First-principles data

Task: estimate the HSE06 result for zinc-blende aluminum arsenide (at 4 GPa).
Answer: calculated energy band gap 2.04 eV
Measurements on AlAs (F-43m) at ambient pressure find a band gap of 2.2 eV (0 K).

Q: What does PBEsol give for LuYO$_3$ (P3m1, trigonal)?
A: The θ$_D$ from elastic constants is 349.4 K.

Q: What does PBEsol give for TaW$_2$Nb (F$\bar{4}$3m, cubic)?
A: The θ$_D$ from elastic constants is 292.1 K.

Q: What does PBE give for CrB-type niobium monoboride?
A: The average DOS within approximately ±0.2 eV of the Fermi level is 0.235 states/eV per atom and the average electron speed at the Fermi level is 5.953 10⁵ m/s.

Task: estimate the LDA result for wurtzite zinc telluride.
Answer: V/N 26.6 Å³/atom
Experimentally, ZnTe (P63mc) has a volume of 27.59 Å³/atom (diffraction).

Task: estimate the r2SCAN result for ZrMoC (I4$_1$md, tetragonal).
Answer: ρλ product along [001] 24.52 10⁻¹⁶ Ω m²

Q: What does PBEsol give for Nb2TiC3 (P-3m1) (on the lattice of Hf2TiC3)?
A: The mean nearest-neighbour distance is 2.250 angstrom and the mean bond length between the Nb site and its 6 nearest neighbours is 2.263 angstrom.

Q: What does PBE give for W7Ti (P-4m2)?
A: The V/N is 16.4 Å³/atom.

Q: What does RPBE give for antifluorite Li2Se (Fm-3m)?
A: The harmonic mean of the directional hole effective masses is 0.592 m_0.

Task: estimate the r2SCAN result for NiSi2 (Fm-3m) (-1.5% uniaxial strain along [001]).
Answer: electron-phonon resistivity at 300 K 11.5 micro-ohm cm
In the lab, unstrained NiSi2 (Fm-3m) shows a resistivity of 50 μΩ cm (approximate).

Q: What does r2SCAN give for Cu3Au-type ZrIr$_3$?
A: The V/N is 15.5 Å³/atom.
In experiments on it, the volume is 15.29 Å³/atom (diffraction).

Task: estimate the GW (G0W0 from PBE) result for LiBGeO$_4$ (I$\bar{4}$, tetragonal) (at 1.5 GPa).
Answer: calculated lowest direct bandgap 7.843 eV

Task: estimate the r2SCAN+rVV10 result for InAlN$_2$ (R3m, rhombohedral) (+3% biaxial strain in the (0001) plane).
Answer: harmonic mean of the directional hole effective masses 0.380 m_0

Task: estimate the PBE result for SiGe (Pmma, orthorhombic) (-1% biaxial strain in the (001) plane).
Answer: strain energy E$_s$ 2.053 meV per atom and direction-averaged in-plane stress σ$_{ip}$ (positive for tension) -1.484 GPa

Q: What does rSCAN give for zinc-blende BeSe (F-43m) (-2.25% biaxial strain in the (001) plane)?
A: The average electron effective mass is 0.35 m_0.

Task: estimate the PBEsol result for Li$_4$Zn$_4$AsP$_3$ (P$\bar{4}$3m, cubic).
Answer: V/N 15.6 Å³/atom